Computed values

1. Sc2MgCo2 in P4/mbm, No. 127: r²SCAN V/N 17.4 Å³ per atom
2. TiAl4C4 in P-3m1, No. 164: r²SCAN V/N 11.1 Å³ per atom
3. MnVW4Se12 in P-6: r²SCAN+rVV10 V/N 20.6 Å³ per atom
4. Rh2HfSn in I4/mmm, No. 139: r²SCAN V/N 16.7 Å³ per atom
5. LiCoGe2 in Fm-3m, No. 225: r²SCAN V/N 12.7 Å³ per atom
6. ScHf5N8 in C2/m, No. 12: r²SCAN V/N 13.1 Å³ per atom
7. Ag2HfS3 in P31m: r²SCAN+rVV10 V/N 21.1 Å³ per atom; vs expt.: Ag2HfS3 (Cmce): volume = 20.21 Å³/atom (diffraction)
8. AgPH2S in P-4, No. 81: r²SCANh V/N 19.3 Å³ per atom